Simulation summary

compound & space group & case & measured & theory & volume [Å³ per atom] \\
\hline
Ge4SSe3 & Pm & - & - & r2SCAN+rVV10 & 23.1 \\
In3Ag5O4 & Cmmm, #65 & - & - & PBE & 17.7 \\
PtGe & P213 & - & PtGe (Pnma): volume = 16.08 Å³/atom (diffraction) & PET-MAD-S 1.6 (machine-learned potential) & 16.5 \\
Ni & - & - & volume = 10.94 Å³/atom (293 K, diffraction) & CHGNet 0.3.0 (machine-learned potential) & 10.8 \\
NbWCN & P3m1, #156 & ε_biax = +2.25% in the (0001) plane & - & PBEsol & 11.0 \\
Na3VAs2Cl2 & Fmm2, #42 & under an applied pressure of 0.5 GPa & - & AM05 & 24.0 \\
CuAlAsBr & I212121, #24 & ε_biax = -1.6% in the (001) plane & - & PBE & 25.3 \\
YCuTe2 & P3m1, #156 & - & - & PBEsol & 27.1 \\
Ti3Pt3GeSi2 & P-62m & +2% biaxial strain in the (0001) plane & - & PBEsol & 15.2 \\
fluorite-type CoSi2 & - & ε_biax = +2.4% in the (001) plane & unstrained CoSi2 (Fm-3m): volume = 12.87 Å³/atom (diffraction) & CHGNet 0.3.0 (machine-learned potential) & 13.0 \\
WHfS2Te2 & P-6m2, #187 & - & - & rev-vdW-DF2 & 23.5 \\
ordered Sn0.5Ge0.5O2 & P21/c, #14 & ε_biax = +1% in the (001) plane & - & PET-OMat-S (machine-learned potential) & 11.3 \\